| Crystal | Symmetry | Case | measured | Theory | Remark | Result |
|---|---|---|---|---|---|---|
| Zn4SSeTe2 | Pmm2 | - | - | vdW-DF-C09 | - | average volume per atom 20 Å^3/atom |
| MgIn2SeSTe2 | P1 | - | - | DFT (LDA) | - | average volume per atom 30 Å^3/atom |
| Al2GaY6Zn3 | Immm, #71 | - | - | SevenNet-l3i5 (machine-learned potential) | - | isotropic shear modulus μ (Hill approximation) 21.18 GPa; Young's modulus (Voigt–Reuss–Hill average) 57.24 GPa; highest phonon frequency at q = 0 for the cell used in the calculation 223.5 cm-1; Y2ZnAl–Y2ZnGa mixing energy (Fm-3m endmembers as reference) 1.190 meV per atom; isotropic Poisson ratio (VRH) 0.352; longitudinal sound velocity vl (polycrystalline) 4.270 km s⁻¹ |
| Sr2Li2AsPO8 | Amm2 | - | - | DFT (r2SCAN) | - | average electron effective mass 0.56 mₑ |
| Al7Ca2Cd | P4mm, #99 | - | - | DFT-PBEsol | - | computed Eg 0.0 eV |
| Cs2H4Mg | I4/mmm, #139 | -1.6% uniaxial strain parallel to [100] | unstrained Cs2H4Mg (Pnma): volume 23.59 Å³/atom (diffraction) | hybrid DFT (HSE06) | - | average volume per atom 20 Å^3/atom |
| KNaPb2Br6 | R3 | +2.4% uniaxial strain along [1-100] | - | PET-OMat-S+D3(BJ) (machine-learned potential) | - | strain energy Es 0.776 meV per atom; uniaxial stress σ (positive in tension) 0.292 GPa |
| K2SeSnTe | P2_1/m, #11 | - | - | DFT (r2SCAN) | - | ρ 3.401 g/cm^3; average nearest-neighbor distance 2.942 angstrom; a 9.203 angstrom; length of lattice vector b 4.480 angstrom; unit cell dimension c 9.787 angstrom; β (conventional cell) 102.4 degrees |
| C2FeNi5Zn2 | I4/mmm, #139 | - | - | DFT (r2SCAN) | - | ρ 8.093 g/cm^3; average nearest-neighbor distance 2.007 angstrom; a 5.306 angstrom; unit cell dimension c 7.347 angstrom; average distance from Fe to its 2 nearest neighbors 1.819 angstrom; average distance from Ni to its 2 nearest neighbors 1.872 angstrom |
| AuIn3Ni4 | P4/mmm, #123 | - | - | SevenNet-l3i5 (machine-learned potential) | doubtful: it relaxed to a cell whose proportions differ from the given one's by over 8% | bulk modulus B 136 GPa |
| CaO2 | Cmcm, #63 | under biaxial strain of -3% in the (001) plane | - | DFT-PBEsol | - | computed minimum direct energy gap 3.024 eV |
| Na2O2Pt | P-3m1, #164 | - | - | vdW-DF | - | frequency of the lowest Γ-point optical mode (negative values denote imaginary frequencies) 135.8 cm-1 |